Calculated properties

HSE06 + SOC run on In0.75Al0.25P0.75Sb0.25–In0.5625Al0.4375As heterointerface grown on InP(001) finished: electron barrier from the first layer into the second = -0.100 eV, hole barrier from the first layer into the second = 0.195 eV, computed first layer's gap = 1.20 eV, computed second layer's gap = 1.29 eV
r2SCAN+rVV10 run on P-6m2 WN(0001) on R-3m Ti5Al2C3(0001) finished: work of separation = 5.79 J/m², shortest distance across = 2.61 Å, contact potential = 0.434 eV
r2SCAN with HSE06 band edges run on TiSi on Si(001) (remark: this method failed a lab check: a barrier's change between two nitrides or other such compounds on Si or Ge) finished: electron barrier = 0.472 eV, hole barrier = 0.646 eV
r2SCAN+rVV10 run on P63/mmc GaSe(0001) on F-43m BeSe(111)A finished: work of separation = 0.331 J/m², shortest distance across = 3.00 Å, interface dipole = -0.539 eV
r2SCAN+rVV10 run on YSe(100) on Sr3SiO(100) (remark: this method failed a lab check: work of separation) finished: work of separation = 0.587 J/m²
r2SCAN+rVV10 run on MnAs(10-11) on ZrS2(0001) (remark: this method failed a lab check: work of separation) finished: work of separation = 0.895 J/m²
r2SCAN+rVV10 run on P-3m1 La2O3(0001) on P63mc AlN(10-10), fit 2 finished: work of separation = 2.10 J/m², shortest distance across = 1.77 Å, interface dipole = -0.975 eV
r2SCAN+rVV10 run on I4/mcm TlInSe2(100) on P63/mmc InSe(0001) finished: work of separation = 0.221 J/m², shortest distance across = 3.52 Å, interface dipole = 0.0855 eV
r2SCAN+rVV10 run on Bi4Te3(10-14) on BaF2(111) finished: work of separation = 0.269 J/m², shortest distance across = 2.56 Å, interface dipole = 0.334 eV
r2SCAN+rVV10 run on hexagonal Si3N4(0001) on Li2Se(111), lattice match 2 finished: work of separation = 1.92 J/m², shortest distance across = 2.02 Å, interface dipole = 1.77 eV
r2SCAN meta-GGA run on BaZnO2 (P3_121) finished: energy of formation = -2.26 eV per atom
r2SCAN+rVV10 with HSE06 band edges run on MgBr2(0001)/ZnO(0001)B, lattice match 2 finished: valence offset (film less substrate) = -2.57 eV, conduction offset (film less substrate) = 0.371 eV
r2SCAN+rVV10 with HSE06 band edges run on ErAuSn(110)/Si(110) (remark: 4f levels left out) finished: valence offset (film less substrate) = 0.469 eV, conduction offset (film less substrate) = -0.620 eV
r2SCAN meta-GGA run on calcite-type GaBO3 (R-3c), (10-14) surface finished: ionization potential = 7.77 eV
r2SCAN+rVV10 run on Ta2Se(001) on Ba2Nb5O9(001) finished: work of separation = 0.834 J/m², shortest distance across = 3.19 Å, contact potential = 1.68 eV
r2SCAN+rVV10 run on Pm-3m FeRh(100) on Fm-3m CaO(100) finished: shortest distance across = 2.26 Å, interface dipole = 1.94 eV
r2SCAN+rVV10 with HSE06 band edges run on monolayer α-In2Se3 (tetrahedral In down)/Pt3Sn(111) interface (remark: this method failed a lab check: a barrier's change between two contacts, against spectra) finished: electron barrier = 0.760 eV, hole barrier = 0.778 eV
r2SCAN+rVV10 run on WC(10-10) on Ag(100) finished: work of separation = 2.61 J/m², shortest distance across = 2.44 Å, contact potential = 1.14 eV
r2SCAN meta-GGA run on Pd2B (Pnnm) finished: volume = 12.7 Å³ per atom [observed: volume 12.47 Å³/atom (diffraction)]
r2SCAN+rVV10 run on Pt(001)/rutile-type GeO2(100) (remark: this method failed a lab check: a work of adhesion's change between two substrates) finished: work of separation = 0.600 J/m², work of adhesion (at most twice the metal's surface energy) = 0.596 J/m², contact angle = 140 degrees
r2SCAN+rVV10 with HSE06 band edges run on Fm-3m Ag(100) on Pnma MgB4(101), fit 2 (remark: this method failed a lab check: a barrier's change between two metals on one substrate) finished: electron barrier = 0.957 eV, hole barrier = -0.283 eV
r2SCAN+rVV10 run on TlInSe2(110) on CsCuO(110) finished: work of separation = 0.485 J/m², shortest distance across = 2.60 Å, interface dipole = 1.61 eV
r2SCAN+rVV10 with HSE06 band edges run on RbNdO2(0001)/CuAlTe2(103), lattice match 3 (remark: 4f levels left out) finished: valence offset (film less substrate) = 0.332 eV, conduction offset (film less substrate) = 3.01 eV
r2SCAN+rVV10 run on AlF3(0001) on CdAs2(100) finished: work of separation = 0.674 J/m², shortest distance across = 2.21 Å, interface dipole = 3.00 eV
evGW0 run on TaNbO2N2 (P2_1) finished: computed band gap = 2.76 eV
r2SCAN+rVV10 run on In(101)/Zr-terminated CaZrO3(010) (remark: this method failed a lab check: a work of adhesion's change between two substrates) finished: work of separation = 0.690 J/m², work of adhesion (at most twice the metal's surface energy) = 0.693 J/m², contact angle = 70.1 degrees
r2SCAN+rVV10 run on Fm-3m HoS(100) on Pm-3m NdZn(100) finished: work of separation = 1.42 J/m², shortest distance across = 2.48 Å, contact potential = -1.80 eV
r2SCAN+rVV10 run on InSe(0001) [P6_3/mmc] on CaO(100) finished: work of separation = 0.346 J/m², shortest distance across = 3.19 Å, interface dipole = 0.273 eV
r2SCAN+rVV10 with HSE06 band edges run on SrO2(001)/hexagonal MoTe2(0001) finished: valence offset (film less substrate) = -1.11 eV, conduction offset (film less substrate) = 2.38 eV
r2SCAN+rVV10 run on Fd-3m Ge(100) on Pmc21 InGaN2(100) [wurtzite (11-20)] finished: work of separation = 2.06 J/m², shortest distance across = 1.94 Å, interface dipole = 0.748 eV
r2SCAN+rVV10 run on Cmcm AgCuS(100) on Fd-3m Ge(111), fit 2 finished: work of separation = 1.29 J/m², shortest distance across = 2.33 Å, interface dipole = -0.366 eV
r2SCAN+rVV10 with HSE06 band edges run on monoclinic Al2O3(100)/AlP(110) finished: valence offset (film less substrate) = -2.69 eV, conduction offset (film less substrate) = 1.69 eV